Ni4B3 in Pnma by Meep, on r2SCAN → extinction ratio of the wire-grid polariser at a wavelength of 365 nm 23.5 dB, TM transmittance of the wire-grid polarizer at 365 nm 65 %
GaCd3Ag3Te6 in R3 by r2SCAN+rVV10 → theoretical lowest direct bandgap 0.44 eV
AgK2 in I4/mcm by r2SCAN → D_calc 2.54 g/cm³, formation energy ΔE_cp relative to the most competing phases 112 meV/atom, cohesive energy 1.41 eV atom⁻¹, DOS at E_F 0.42 per eV per atom
NaGaTe2 in I4/mcm, (301) surface by r2SCAN+rVV10 → specific surface energy 0.37 J m-2
BP in R3m, start: r²SCAN by GW (G₀W₀@r2SCAN) → theoretical electronic band gap 2.16 eV [observed: BP (F-43m): band gap = 2.0 eV (300 K)]
ZnSiSbAs in Cc, (31-2) face by r2SCAN → specific surface energy 0.73 J m-2
K2TaSbO6 in P4/mmm by HSE06 → theoretical lowest direct bandgap 3.19 eV, D_calc 6.33 g/cm³, formation energy ΔE_cp relative to the most competing phases 47 meV/atom
TaTiPbTlS6 in P2_1/m, gap: HSE06, wavelength: 248, period: 100, width: 30, height: 150 by an index that was given by hand (remark: with an index that was given by hand) → extinction ratio of the wire-grid polariser at a wavelength of 248 nm 62.0 dB, TM transmittance of the wire-grid polarizer at 248 nm 41 %, thin-film refractive index (n) at λ = 248 nm 2.81, film extinction coefficient at 248 nm 1.60
Cd2CeBa2As4 in R-3m, temperature: 600, bands: hse06, carriers: holes, doping: 19 by phonons at Γ and the response to a field (r2SCAN) → static dielectric constant used in AMSET 24.2, polar phonon effective energy ħω_eff 22 meV
SnBaTl2Te4 in I-42d by r2SCAN+rVV10 → magnetic moment 0.00 Bohr magnetons per atom
W3Ti in R-3m, (01-18) face by r2SCAN → vacuum work function 4.82 eV
Cu3Ge in Fm-3m by r2SCAN → D_calc 8.78 g/cm³, formation energy ΔE_cp relative to the most competing phases 66 meV/atom, cohesive energy 3.82 eV atom⁻¹, DOS at E_F 0.22 per eV per atom
Zr2N in P-3m1 by r2SCAN → V/N 16.4 Å³/atom
Bi2TeS2 in R3m by AMSET without the carriers' screening of phonons (r2SCAN's bands fitted to HSE06's, with spin-orbit coupling) → μ_p at 600 K from AMSET 11 cm²/(V s), AMSET-calculated p-type power factor maximized over carrier concentration at 600 K 11.0 μW/(cm K²), AMSET thermopower at 600 K for 10¹⁹ cm⁻³ hole doping 351 uV/K, peak p-type ZT at 600 K with an assumed lattice thermal conductivity 0.38, AMSET hole mobility along the second-best axis at 600 K 14 cm²/(V s), hole POP scattering rate at 600 K (undoped crystal) 194.3 per ps
Nb2Au3Cu3Se8 in R3m by r2SCAN → D_calc 6.59 g/cm³, formation energy ΔE_cp relative to the most competing phases 36 meV/atom, cohesive energy 3.93 eV atom⁻¹
NaGe3P3 in Pmc2_1 by r2SCAN+rVV10 → D_calc 3.50 g/cm³, formation energy ΔE_cp relative to the most competing phases 27 meV/atom, cohesive energy 3.61 eV atom⁻¹
Nb2TiMgN4 in R-3m by a learned potential, on a structure that the potential relaxed and DFT didn't → equilibrium volume V_0 from ML force field relaxation only (no DFT relaxation) 10.13 Å³/atom, formation energy from a machine-learning potential on its own relaxed structure without DFT relaxation -1.311 eV atom⁻¹, MLP-predicted formation energy with respect to competing phases for a structure relaxed by the MLP only, without DFT 138 meV/atom
Sr2Si5N8 in Cc, temperature: 300 by HSE06 → κ_L,c (300 K, BTE, HSE06) 10.69 W/mK
BaIr3Al4 in P4/mmm, gap: HSE06 by Meep, on r2SCAN → best focus (BF) difference between two pitches on the photomask 9.8 nm, dense-line contrast of the mask 96.6 %
NiCr in P4/mmm by r2SCAN → G 105 GPa, E-modulus 258 GPa
Al4Ga in I4/m by r2SCAN → D_calc 3.66 g/cm³, formation energy ΔE_cp relative to the most competing phases 45 meV/atom, cohesive energy 3.40 eV atom⁻¹, DOS at E_F 0.36 per eV per atom
IrHfAs in Pnma, (110) face by r2SCAN+rVV10 → vacuum work function 4.61 eV
ZrAs in Fm-3m, spin-orbit: if heavy by isotropic Eliashberg theory in r2SCAN → T_c from the isotropic Eliashberg equations using r2SCAN with any SOC correction applied 7.1 K
Ca2NaSbO in P4/mmm, (112) face by r2SCAN+rVV10 → specific surface energy 0.99 J m-2